Simulation summary

Task: estimate the DFT (PBE) result for Ti3Nb2N5 in R-3m, No. 166 (at 6 GPa).
Answer: volume 9.9 Å3/atom

When InP (F-43m) is measured, the volume is 25.27 Å³/atom (diffraction).
Task: estimate the DFT-LDA result for indium(III) phosphide (InP) in P4/nmm, No. 129.
Answer: volume 21.0 Å3/atom